DFT results

Calculations on HoScO2Br2 (P2/c) with r2SCAN+rVV10 yield a calculated density of 5.18 g/cc and a formation energy ΔE_cp relative to the most competing phases of 24 meV atom⁻¹.
With r2SCAN+rVV10, we obtain for Cs2CuInCl6 (P-3m1) an average volume per atom of 27 Å3/atom.
Calculations on Si4BiAs5 (Cm) with HSE06 yield a calculated smallest valence-to-conduction band separation at the same k-point of 1.81 eV.
Calculations on ZrCoSi (Pnma) with r2SCAN yield a formation energy per atom of -0.8 eV atom⁻¹.
Calculations on Mn2Ni3Si (P6_3/mmc) with r2SCAN yield a magnetic moment per atom of 0.0 Bohr magnetons per atom.
Calculations on La2OCl4 (P2_1/m) (no spin) with r2SCAN+rVV10 yield a calculated density of 4.66 g/cc and an energy of cohesion of 5.48 eV atom⁻¹.
With PBE+U, we obtain for Ba3CaMn3O9 (P-6m2) a magnetic moment per atom of 0.0 Bohr magnetons per atom.
Calculations on VCrC2 (R-3m) with r2SCAN yield a Young's modulus of elasticity of 491 GPa.
With HSE06, we obtain for Cd13Sb10 (P1) a calculated E_g of 0.6 eV.
With r2SCAN+rVV10, we obtain for Pb29O50 (Pm) (no spin) a formation energy per atom of -1.0 eV atom⁻¹.
Calculations on CsPbIO6 (P312) with an optimally tuned hybrid with spin-orbit coupling yield a calculated E_g of 4.1 eV.
Calculations on CdI2-type germanium disulfide with optB86b-vdW yield a formation energy per atom of -0.3 eV atom⁻¹. Experimentally, GeS2 (phase not stated) has a formation enthalpy of -125.4 kJ/mol (298 K).
With r2SCANh, we obtain for Ac4BiO4Br (Cm) a magnetic moment per atom of 0.0 Bohr magnetons per atom.
Calculations on Eu3SnI8 (P-3m1) with r2SCAN+rVV10 (remark: the magnetic order is undecided) yield a magnetic moment per atom of 1.8 Bohr magnetons per atom.
Calculations on EuAg (Pnma) with PBE yield a formation energy per atom of -0.3 eV atom⁻¹.
Calculations on aluminum metaborate (P2_1/c) with r2SCAN+rVV10 yield a B_0 of 77 GPa.
With r2SCAN, we obtain for NaTiF4 (Pbcn) a formation energy per atom of -3.5 eV atom⁻¹.
With r2SCANh, we obtain for Cs2HfO3 (Cmcm) a formation energy per atom of -2.7 eV atom⁻¹.
With r2SCAN+rVV10, we obtain for CsCuCdTe2 (Cmme) an elastic shear modulus of 9 GPa and a Young's modulus of elasticity of 23 GPa.
With r2SCAN+U, we obtain for LiV2O5 (C2) a calculated smallest valence-to-conduction band separation at the same k-point of 0.87 eV.
With r2SCAN, we obtain for Ba2TaReO6 (Fm-3m) a formation energy per atom of -2.8 eV atom⁻¹.
Calculations on aluminum oxyfluoride (P-3) (no spin) with r2SCAN+rVV10 yield a formation energy per atom of -3.5 eV atom⁻¹.
With r2SCAN, we obtain for cesium tetrafluoroaluminate (P-62m) an average volume per atom of 16 Å3/atom. In the lab, it shows a volume of 16.12 Å³/atom (diffraction).
Calculations on Ti3AlC (Pm-3m) with r2SCAN yield a B_0 of 163 GPa. Experiment gives it a bulk modulus of 140.4 GPa (powder).
With r2SCAN, we obtain for Ti6AgAu (P4/mmm) (no spin) a calculated density of 7.41 g/cc, an energy of cohesion of 4.24 eV atom⁻¹ and a DOS(E_F) of 1.75 per eV per atom.
With r2SCAN, we obtain for LiMnNiSi (F-43m) a calculated density of 5.31 g/cc, a formation energy ΔE_cp relative to the most competing phases of 24 meV atom⁻¹, an energy of cohesion of 3.92 eV atom⁻¹ and a DOS(E_F) of 0.16 per eV per atom.
With r2SCAN+rVV10, we obtain for P4ON6 (C2) a calculated smallest valence-to-conduction band separation at the same k-point of 5.16 eV.
Calculations on SrCoN (Cmcm) with r2SCAN yield a formation energy per atom of -0.6 eV atom⁻¹.
With the Hubbard-I limit (on PBEsol, with multiplets scaled to measurement), we obtain for YbNiAl2 (Cmcm) a valence of the f ion in the Hubbard-I limit of 3 and an energy to transfer an electron from the valence band to the f shell (Hubbard-I) of 0.5 eV.
Calculations on LiHg2Br5 (Cm) with HSE06 yield a calculated smallest valence-to-conduction band separation at the same k-point of 3.20 eV.
Calculations on Bi2Po2Te (R-3m) with r2SCAN+D4 yield a formation energy per atom of -0.2 eV atom⁻¹.
Calculations on La2Ru2Cd (P4/mbm) with r2SCAN yield a highest magnetic moment on any atom of 0.33 Bohr magnetons, a μ_0M_s of 0.07 T, a modulus of the electron spin polarization P(E_F) of 21 % and an energy gain of the FM state over the most stable alternative spin configuration of 1.6 meV per magnetic atom.